BaCo$_2$SbAs [#107]
functional: HSE06 hybrid DFT
bulk modulus: 74 GPa

YSc$_2$GaN$_4$ [#65], -2.4% (001) biaxial strain
functional: DFT (PBEsol)
remark: without LO-TO splitting
top optical phonon: 632 cm-1

CsRbSn$_2$O$_3$ [#166], -0.8% (10$\bar{1}$0) biaxial strain
functional: HSE06 hybrid DFT
remark: without LO-TO splitting
top optical phonon: 701 cm-1

FeAlGe [#129], +6.75% shear deformation between [110] and [001]
functional: HSE06 hybrid DFT
density of states within about 0.2 eV of the Fermi level: 0.301 states/eV per atom
energy relative to the unstrained cell: 13.87 meV/atom
shear stress: 4.707 GPa

Hf2B [R3m]
functional: HISS
density of states within about 0.2 eV of the Fermi level: 0.434 states/eV per atom

MoPt$_2$ [#71], uniaxial [100] strain of -1.5%
functional: MEAM (force field)
energy relative to the unstrained cell: 3.081 meV/atom
uniaxial stress, positive in tension: -4.262 GPa

SmIr2Si2 [I4/mmm]
functional: DFT (PBEsol)
calculated band gap: 0.00 eV

MnRh$_2$Al$_3$ [#123]
functional: PET-OMat-S (machine-learned potential)
remark: without LO-TO splitting
top optical phonon: 381 cm-1

CaMgS2 [P4/mmm], +3.6% biaxial strain in the (001) plane
functional: HSE06 hybrid DFT
calculated smallest direct gap: 2.964 eV
energy relative to the unstrained cell: 22.21 meV/atom
mean in-plane stress, positive in tension: 4.395 GPa

Y$_3$N$_2$ [#12]
functional: r2SCAN meta-GGA
volume: 18.4 Å³/atom

t-hafnium oxide, at a pressure of 2.5 GPa
functional: r2SCAN meta-GGA
remark: without LO-TO splitting
top optical phonon: 695 cm-1
observed: HfO2 (monoclinic, P21/c) at ambient pressure: highest zone-centre phonon 774 cm⁻¹ (highest Raman-active mode, Raman spectroscopy)

K$_2$CdSiSe$_4$ [#121]
functional: LMBJ
hole mass (harmonic mean over directions): 1.564 m_e

Hf$_3$BN [#160]
functional: OFR2
density of states within about 0.2 eV of the Fermi level: 0.626 states/eV per atom

3R-molybdenum disulfide [#160]
functional: optPBE-vdW
volume: 18.8 Å³/atom
observed: volume 17.68 Å³/atom (diffraction)

TaWAu$_8$ [#65]
functional: HISS
calculated band gap: 0.00 eV

BaZn2Al [R-3m]
functional: PET-MAD-S 1.6 (machine-learned potential)
energy of formation: -0.27 eV/atom

ZrAlGa$_2$ [#123]
functional: HSE06 hybrid DFT
calculated band gap: 0.00 eV

LiCd$_2$GaS$_4$ [#121]
functional: SevenNet-0 (machine-learned potential)
elastic constant C44: 24.92 GPa
Poisson's ratio (Hill average): 0.320
longitudinal speed of sound in a polycrystal: 4.101 km/s
transverse speed of sound in a polycrystal: 2.108 km/s
elastic Debye temperature: 245.9 K

NiAs-type barium oxide [#194]
functional: MACE-MPA-0 (machine-learned potential)
remark: without LO-TO splitting
top optical phonon: 372 cm-1
observed: BaO (Fm-3m): highest zone-centre phonon 146 cm⁻¹ (infrared TO mode)

Cu$_2$InBSe$_4$ [#82]
functional: SG4
volume: 20.1 Å³/atom

ZrSn6 [Fm-3m]
functional: DFT (PBEsol)
bulk modulus: 66 GPa

Pb$_3$C$_2$Ge [#44]
functional: r2SCAN meta-GGA
remark: without LO-TO splitting
top optical phonon: 478 cm-1

ZnTa$_3$B$_8$ [#191]
functional: HSE06 hybrid DFT
volume: 9.2 Å³/atom

rubidium tellurite (Rb$_2$TeO$_3$) [#150], -0.75% (0001) biaxial strain
functional: r2SCAN+SOC
calculated band gap: 3.88 eV

Sc2Ru2Al [Immm], +0.8% biaxial strain in the (001) plane
functional: r2SCAN meta-GGA
density of states within about 0.2 eV of the Fermi level: 0.608 states/eV per atom
energy relative to the unstrained cell: 1.822 meV/atom
mean in-plane stress, positive in tension: 2.118 GPa

ZnCd2Te3 [Cmc21]
functional: AM05
energy of formation: -0.41 eV/atom

Al$_2$AsSb [#31], at a pressure of 3 GPa
functional: PET-OMAD-S (machine-learned potential)
mean lattice thermal conductivity at 300 K: 18.62 W/(m K)
mean lattice thermal conductivity at 300 K with a single isotope of each element: 18.82 W/(m K)

Ba$_2$LaTaO$_6$ [#148], -3% (0001) biaxial strain
functional: HSEsol
calculated band gap: 4.97 eV

MgHg3Te4 [Amm2], on the lattice of CdHg3Te4
functional: DFT (PBEsol)
remark: without LO-TO splitting
top optical phonon: 243 cm-1

In3Au6Bi2Sb [P1]
functional: r2SCAN meta-GGA
volume: 22.8 Å³/atom

MgAg$_2$GeSe$_4$ [#82], uniaxial [100] strain of +0.8%
functional: r2SCAN+D3(BJ)-ATM
calculated band gap: 1.02 eV

BeCd$_4$SeTe$_4$ [#44]
functional: r2SCAN meta-GGA
mean electron mass: 0.12 m_e